crystal & space group & case & experiment & theory & mean atomic volume [Å³/atom] \\
\hline
rhombohedral ScAlN2 (scandium aluminum nitride) & R-3m & - & - & revPBE & 10 \\
trigonal MgZn2Se3 (magnesium zinc selenide) & P3m1 & - & - & DFT (LDA) & 23 \\
monoclinic Ti3NbO8 (titanium niobium oxide) & P2/m & - & - & DFT-PBE & 11 \\
LaScSi2O7 & C2 & -2% biaxial strain in the (001) plane & - & DFT-PBE & 13 \\
orthorhombic AgCuO (silver copper oxide) & Cmme & - & - & DFT-PBE & 16 \\
orthorhombic Si3GeO8 & Pmm2 & - & - & DFT-PBE & 8 \\
monoclinic InCuO (indium copper oxide) & C2/m & - & - & SevenNet-0 (machine-learned potential) & 17 \\
chalcopyrite InAgTe2 & - & - & volume = 33.02 Å³/atom (diffraction) & r2SCAN+D4 & 34 \\